Computed values

formula; symmetry; system; theory; remark; highest-frequency Γ mode without LO–TO splitting [1/cm]; measured
CsAcSeTe; R3m; -; DFT-HSE06; without LO-TO splitting; 131; -
InPdRuAl; F-43m, #216; -; DFT-r2SCAN; without LO-TO splitting; 245; -
AlB2; P6/mmm, #191; -; DFT-r2SCAN; without LO-TO splitting; 997; highest zone-centre phonon 980 cm⁻¹ (hexagonal AlB2-type, Raman scattering)
Ni3Mo; Pmmm, #47; at the lattice parameters of MoPt3; DFT-PBEsol; without LO-TO splitting; 151; -
GaZnCa2; Fm-3m, #225; -; vdW-DF3-opt1; without LO-TO splitting; 195; -
In3BSbPAs2; Cm; -; DFT-r2SCAN; without LO-TO splitting; 604; -
ZrHfCSe; P6_3mc, #186; -; PET-MAD-S 1.6 (machine-learned potential); without LO-TO splitting; 557; -
MoHf2; Cmcm, #63; uniaxially strained by +2% along [010]; DFT-HSE06; without LO-TO splitting; 204; -
BeGaAlTe4; I-4; +1.6% biaxial strain in the (001) plane; DFT-HSE06; without LO-TO splitting; 446; -
Cs2HgSnSe4; I-4; -; PET-OMAD-S (machine-learned potential); without LO-TO splitting; 224; -
Ga3P2Sb; Imm2, #44; -; DFT-r2SCAN; without LO-TO splitting; 367; Ga3P2Sb (alloy, F-43m): highest zone-centre phonon 335 cm⁻¹ (film, Raman scattering)
V3B4; Immm; +1% uniaxial strain along [100]; PET-OMat-S (machine-learned potential); without LO-TO splitting; 883; -